[DFT-r2SCAN] Ca2Ni6SnC [R-3m]: atomic volume = 15.0 Å3/atom
[DFT-HSE06] LaAgW2O8 [I-4], +1.5% uniaxial strain along [110]: atomic volume = 14.3 Å3/atom
[DFT-PBEsol] PdCo3 [P-6m2]: atomic volume = 11.6 Å3/atom
[PET-OMAD-S (machine-learned potential)] Na2BePbP2 [P3m1, #156], -2% isotropic strain within the (0001) plane: atomic volume = 20.7 Å3/atom
[DFT-r2SCAN] Sc4Zr2Al2SiC [I4/mmm], -3.6% uniaxial strain along [100]: atomic volume = 20.7 Å3/atom
[DFT-HSE06] V2MnIr9 [P4/mmm, #123] (remark: not the ground state): atomic volume = 13.8 Å3/atom
[DFT-r2SCAN] Sr2HfH8 [C2/m, #12]: atomic volume = 12.7 Å3/atom
[BEEF-vdW] Cd2ZnC10N4O8H14Cl4 [P-1, #2]: atomic volume = 13.2 Å3/atom
[DFT-PBEsol] NiPd5Si3 [I-4m2, #119]: atomic volume = 14.6 Å3/atom
[vdW-DF2] tetragonal MoB: atomic volume = 10.9 Å3/atom [observed: volume 10.23 Å³/atom (diffraction)]
[DFT-r2SCAN] ZnZr3C2 [P63/mmc, #194]: atomic volume = 15.8 Å3/atom
[DFT-PBEsol] ordered Cd0.375Hg0.125Zn0.5Se [R3m, #160], at 6 GPa: atomic volume = 23.2 Å3/atom
[DFT-PBEsol] BaPb2Te3 [P-3m1, #164], -1% isotropic strain within the (0001) plane: atomic volume = 35.8 Å3/atom
[DFT-r2SCAN] SnGe2C3Si2 [P1, #1]: atomic volume = 14.3 Å3/atom
[SCAN+rVV10] Hf2GaC [R3m, #160], at 6 GPa: atomic volume = 15.3 Å3/atom
[PET-OMat-S (machine-learned potential)] Ta5Mo2 [R-3m, #166]: atomic volume = 17.4 Å3/atom
[DFT-HSE06] ordered CuGa2S3I0.5Br0.5 [P1, #1], at 4.5 GPa: atomic volume = 20.7 Å3/atom
[MACE-MPA-0+D3(BJ) (machine-learned potential)] Bi3InS6 [R3m, #160], at 1 GPa: atomic volume = 24.3 Å3/atom
[DFT-r2SCAN] BaCaZnS3 [Cmcm, #63]: atomic volume = 24.7 Å3/atom
[SevenNet-0+D3(BJ) (machine-learned potential)] In4TeSeS2 [P1]: atomic volume = 29.5 Å3/atom
[DFT-r2SCAN] CaSe2 [Pna21, #33]: atomic volume = 26.4 Å3/atom
[DFT-r2SCAN] CoFe7 [Fm-3m, #225]: atomic volume = 11.9 Å3/atom
[DFT-r2SCAN] Rb2TeO2F4 [I4/m, #87]: atomic volume = 18.9 Å3/atom
[r2SCAN+D3(BJ)] C2N2 [Pbca, #61]: atomic volume = 15.9 Å3/atom
[MACE-MPA-0 (machine-learned potential)] Ni8Mg [I4/mmm, #139]: atomic volume = 11.4 Å3/atom
[N12] Pb2SnMg2Se5 [I4mm, #107]: atomic volume = 25.6 Å3/atom
[DFT-HSE06] tetragonal CaTiO3 perovskite, -1.5% [001] uniaxial strain: atomic volume = 11.1 Å3/atom [observed: unstrained CaTiO3 (I4/mcm): volume 11.76 Å³/atom (298 K, diffraction)]
[DFT-PBEsol] In5GaN3As3 [Cm]: atomic volume = 20.3 Å3/atom
[PET-OMat-S (machine-learned potential)] CaGeSe2 [Fd-3m, #227]: atomic volume = 25.0 Å3/atom
[rVV10] CClF3 [Cmc21, #36], at 1 GPa: atomic volume = 14.3 Å3/atom
[DFT-r2SCAN] ordered Ta0.5Nb0.5Te4 [P422, #89]: atomic volume = 30.3 Å3/atom
[DFT-r2SCAN] ordered CdSn0.5Ge0.5PBi [C2, #5]: atomic volume = 29.5 Å3/atom